DFT results

- Mo2N [P-31m]: rSCAN DOS near EF (about ±0.2 eV) 0.630 states/eV per atom
- Mo3V [Fm-3m]: DFT (PBEsol) DOS near EF (about ±0.2 eV) 0.527 states/eV per atom, mean carrier speed at the Fermi energy 6.333 10⁵ m/s, G_VRH 113.4 GPa, Young's modulus (Voigt–Reuss–Hill average) 297.5 GPa, elastic tensor component C11 471.2 GPa, elastic tensor component C12 159.2 GPa
- Al2GaN3 [Imm2], -0.75% [001] uniaxial strain: DFT (PBEsol) minimum optical phonon frequency ω_min at the Γ point (imaginary modes negative) 212.8 1/cm, mean high-frequency relative permittivity 4.981, long-wavelength index of refraction (isotropic average) 2.232; vs observed: Al2GaN3 (alloy, P63mc): refractive index = 2.176 (film, in the basal plane, prism coupling at 632.8 nm)
- AlMn [Pm-3m], -1% isotropic strain within the (111) plane: DFT (PBEsol) (remark: without LO-TO splitting) highest optical phonon frequency at Γ 362 1/cm
- Nb4AsP3 [C2], +1.5% biaxial strain in the (001) plane, other dimensions held: PET-OMat-S (machine-learned potential) minimum optical phonon frequency ω_min at the Γ point (imaginary modes negative) 140.6 1/cm
- Al3Bi3Cd2Te3Zn [Cm]: DFT (PBEsol) maximum zone-centre vibrational frequency of the computational cell 294.5 1/cm, mixing energy relative to CdAlBiTe and ZnAlBiTe in the R3m structure -1.417 meV/atom
- Ag3AuIn2La2Mg2 [C2]: SevenNet-0 (machine-learned potential) minimum optical phonon frequency ω_min at the Γ point (imaginary modes negative) 32.73 1/cm
- As2LaRhRu [I-4m2], lattice parameters set to CaRuRhAs2 values: DFT (PBEsol) calculated Eg 0.0 eV